Simulation summary

Crystal  Symmetry  System  experiment  Theory  Remark  Result
orthorhombic potassium triniobate  Cmcm, No. 63  -  -  r²SCAN  -  density 4.08 g/cm³; energy above competing phases 4 meV/atom; cohesive energy 6.42 eV/atom
Cs3Ga2SiAsTe5  P-1  -  -  HSE06  -  calculated band gap 1.65 eV
orthorhombic UHf₃C₄  Cmmm, No. 65  -  -  r²SCAN  -  largest atomic moment 0.44 μB; magnetisation 0.00 T; size of the spin polarisation at Fermi level 0.00 %; lead of parallel spins over the best other order -6 meV per magnetic atom
(0001) rhombohedral Na₂Sc₅S₆ surface  R3̄m, No. 166  -  -  r2SCAN+rVV10  -  work function 3.31 eV
monoclinic Gd₂MoO₆  -  -  band gap = 3.28 eV (powder, absorption edge from reflection spectrum)  HSE06  -  calculated band gap 3.46 eV
trigonal aluminum arsenate  P3₁21, No. 152  -  volume = 13.68 Å³/atom (diffraction)  r²SCAN  -  volume 13.8 Å³ per atom
(101̄0) hexagonal LiRhCdSn surface  P6₃mc, No. 186  -  -  r²SCAN  on (10−10), nearest to Rh  barrier to splitting adsorbed H2 in r2SCAN 0.13 eV; barrier to splitting gaseous H2 in r2SCAN 0.05 eV; transition-state energy for splitting H2 in r2SCAN 0.05 eV
NiHf3S6  P31m  interstitial H  -  the study of a defect (r2SCAN, against HSE06's band edges)  -  defect's formation energy in mid-gap, under the growth that favours it 1.35 eV
scheelite-type CaZnF₄  -  -  -  HSE06  -  calculated least direct gap 7.84 eV
hexagonal CsTi₆Mo₃C₆O₆  P6̄2m, No. 189  -  -  r²SCAN  -  volume 13.1 Å³ per atom
monoclinic InSnI₄  Pm, No. 6  -  -  r²SCAN  -  energy of formation -0.54 eV per atom
tetragonal Mn₃Al  I4/mmm, No. 139  -  -  r²SCAN  -  net moment 0.51 μB per atom
orthorhombic ZrTaSi₄  F222, No. 22  -  -  r²SCAN  -  energy of formation -0.47 eV per atom
(110) orthorhombic NbOsSi surface  Pnma, No. 62  -  -  r²SCAN  -  surface energy 2.74 J/m²
Mo3Sb2O12  Pbcn  (210) surface  -  r²SCAN  -  surface energy 0.29 J/m²
hexagonal GaRe₃N₆  P6₃22, No. 182  -  -  r²SCAN  -  net moment 0.00 μB per atom
Fe2Co  P-3m1  (12-32) surface  -  r²SCAN  -  surface energy 2.87 J/m²
Nb5Ge2P  I4/mcm  -  -  r²SCAN  -  density 8.22 g/cm³; energy above competing phases 62 meV/atom; cohesive energy 6.05 eV/atom; states at Fermi level 0.54 per eV per atom
tetragonal zinc selenate  I4̄, No. 82  -  -  r²SCAN  -  hole self-trapping energy 0.75 eV; depth of the self-trapped hole's level 2.22 eV
Sc2W2C3N  R-3m  -  -  r²SCAN  -  net moment 0.00 μB per atom
(001) monoclinic SnTe₃ surface  P2₁, No. 4  -  -  r²SCAN  -  surface energy 0.10 J/m²
NiW5Mo2S14  P1  -  -  r2SCAN+rVV10  -  bulk modulus 80 GPa
tetragonal Ru₂NbO₆  P4̄2₁m, No. 113  -  -  r²SCAN  -  largest atomic moment 0.96 μB; magnetisation 0.00 T; size of the spin polarisation at Fermi level 0.00 %; lead of parallel spins over the best other order -63.8 meV per magnetic atom
Cs5NiAs2  P-3m1  -  -  r²SCAN  -  energy of formation -0.36 eV per atom
orthorhombic ordered In₀.₂₅Al₀.₇₅As  Pmn2₁, No. 31  -  -  r²SCAN  -  shear modulus 39 GPa; Young's modulus 100 GPa
Ti2(CN2)N2  Immm  interstitial He  -  r²SCAN  in a cell of 14 atoms  binding energy of one added He atom -0.14 eV; volume that one added He atom takes up 0.7 Å³
Cs2LiCuTe2  P-4m2  -  -  HSE06+D3  -  volume 30.3 Å³ per atom
(001) tetragonal YRu₂Al₂B surface  P4/mmm, No. 123  -  -  r²SCAN  -  work function 3.02 eV
Ba2IrNbO6  Fm-3m  -  -  HSE06  -  calculated band gap 3.00 eV
chalcopyrite copper gallium telluride  -  -  -  an optimally tuned hybrid (PBE-based, with a spin-orbit correction)  -  calculated excess of the least direct gap over the band gap, by the optimally tuned hybrid 0.00 eV
tetragonal PdCu₂Zn  P4/mmm, No. 123  -  -  r²SCAN  -  net moment 0.00 μB per atom
tetragonal BaAc₅Sb₂Te₄  P4/mmm, No. 123  -  -  r2SCAN+rVV10  -  shear modulus 27 GPa; Young's modulus 68 GPa